DFT results

DFT-r2SCAN predicts that tetragonal YMgPdGe2 (space group I-4m2) has a volume of 18.8 Å³/atom.
r²SCAN+rVV10 gives monoclinic Bi2ScGaO6 (space group Cm) a volume of 13.2 Å³/atom.
DFT-PBE gives tetragonal BaRh2Si2 (space group I4/mmm) a volume of 20.7 Å³/atom.
r²SCAN+rVV10 predicts that trigonal ZnCoS2 (space group P3m1) has a volume of 18.7 Å³/atom.
DFT-HSE06 gives RbHgF4 (space group Cmmm) a volume of 18.9 Å³/atom.
DFT-r2SCAN gives hexagonal Zr2NiSiP (space group P6_3/mmc) a volume of 16.6 Å³/atom.
DFT-PBE gives monoclinic ScAsO4 (space group P2_1/c) a volume of 10.8 Å³/atom.
As measured, K4HgAs2 (R-3m) has a volume of 37.93 Å³/atom (diffraction). DFT-r2SCAN predicts that rhombohedral K4HgAs2 (space group R-3m) has a volume of 38.1 Å³/atom.
r²SCAN+rVV10 gives rhombohedral LiLuSe2 (space group R-3m) a volume of 21.8 Å³/atom.
DFT-r2SCAN gives UFeSi2 (space group Pbcm) a volume of 16.1 Å³/atom.
In the lab, SrCuN (Pnma) shows a volume of 17.92 Å³/atom (diffraction). DFT-r2SCAN predicts that tetragonal SrCuN (space group I4/mmm) has a volume of 18.3 Å³/atom.
r²SCAN+U gives triclinic Cr3F8 (space group P-1) a volume of 13.0 Å³/atom.
Measurements on Na3ScBr6 (P-31c) find a volume of 29.78 Å³/atom (diffraction). DFT-PBE gives monoclinic Na3ScBr6 (space group P2_1/c) a volume of 29.3 Å³/atom.
DFT-r2SCAN predicts that orthorhombic RaPdF4 (space group Cmc2_1) has a volume of 16.9 Å³/atom.
In the lab, RbCaF3 (Pm-3m) shows a volume of 17.56 Å³/atom (diffraction). DFT-PBE gives cubic RbCaF3 (space group Pm-3m) a volume of 18.4 Å³/atom.
DFT-r2SCAN gives hexagonal HfTaCo6Be2B2 (space group P6/mmm) a volume of 10.3 Å³/atom.